Simulation summary

Sc3CoAl3Ge2 [P-62m], +1% biaxial strain in the (10-10) plane | SCAN+rVV10 | volume per atom: 16.8 Å3/atom
rhombohedral yttrium silver carbide Y2AgC [R-3m, rhombohedral] | PBEsol | Debye temperature derived from elastic moduli: 294.2 K
BaMgAu2Ga2 [P-3m1] | PBEsol | calculated E_g: 0.00 eV
Ba2AuP [R3m] | r²SCAN (remark: doubtful) | directional harmonic mean hole mass ⟨1/m_h*⟩⁻¹: 4.606 m0
tetragonal intermetallic Au2AgZn [P4/mmm, tetragonal], P = 3 GPa | HSE06 | volume per atom: 16.3 Å3/atom
Li3NbO4 [I4/mmm], -1.5% biaxial strain in the (110) plane | TM | volume per atom: 8.6 Å3/atom [measured: unstrained Li3NbO4 (C2/m): volume = 9.48 Å³/atom (300 K, diffraction)]
tetragonal intermetallic LaAg2Al2 [I4/mmm, tetragonal], in the LaAg2Sn2 lattice | r²SCAN | ρλ product along [001]: 11.91 10⁻¹⁶ Ω m²
monoclinic copper zirconium sulfide Cu2ZrS3 [C2/m, monoclinic] | PET-OMAD-S+D3(BJ) (machine-learned potential) | volume per atom: 17.0 Å3/atom
rhombohedral aluminum indium gallium nitride Al2In2GaN5 [R-3m, rhombohedral] | r²SCAN (remark: without LO-TO splitting) | highest-frequency Γ mode without LO–TO splitting: 722 1/cm
cubic intermetallic Mn2CoSn [F-43m, cubic] | r²SCAN | net spin moment: 2.25 Bohr magnetons per atom [measured: saturation moment per atom = 0.745 μB (polycrystal, 5 K, SQUID)]
tetragonal intermetallic ScTi2Al4 [I4/mmm, tetragonal] | r²SCAN+rVV10 | formation enthalpy: -0.45 eV per atom
orthorhombic intermetallic Ta4W3Al [Pmmm, orthorhombic] | r²SCAN | lattice parameter a: 3.283 angstrom | length of lattice vector b: 4.503 angstrom | cell parameter along the c axis: 9.095 angstrom | density: 16.08 g/cm^3 | average nearest-neighbor distance: 2.769 angstrom